DFT results

Calculations on Heusler Ru2TiSn (Fm-3m) with r²SCAN, corrected for spin-orbit coupling yield an E_form of -0.64 eV/atom.
With DFT-LDA, we obtain for monoclinic GaTlSe₂ an E_form of -0.51 eV/atom.
With HSE06, corrected for spin-orbit coupling, we obtain for B2 IrSc (Pm3̄m) an E_form of -1.18 eV/atom. When it is measured, the formation enthalpy is -179.4 kJ/mol (powder, direct synthesis calorimetry).
Calculations on MnCo₂Ge (Fm3̄m) with vdW-DF2 yield an E_form of -0.08 eV/atom. Experiment gives it a formation enthalpy of -126.4 kJ/mol, or -0.3275 eV/atom (powder, 298 K, high-temperature direct synthesis calorimetry).
With PBE+D3, we obtain for Al₂Li₃ (R3̄m) an E_form of -0.21 eV/atom.
With DFT (PBE), we obtain for HfAu2 (I4/mmm) an E_form of -0.57 eV/atom.
With r²SCAN+D4, we obtain for ScAu2 (I4/mmm) an E_form of -0.88 eV/atom. Experimentally, ScAu2 (I4/mmm) has a formation enthalpy of -250.2 kJ/mol (high-temperature direct synthesis calorimetry).
Calculations on CoP3 (Im-3) with BEEF-vdW, with its ensemble's spread yield an E_form of -0.44 eV/atom. As measured, CoP3 (Im-3) has a formation enthalpy of -48.9 kcal/mol, or -0.53 eV/atom (298 K).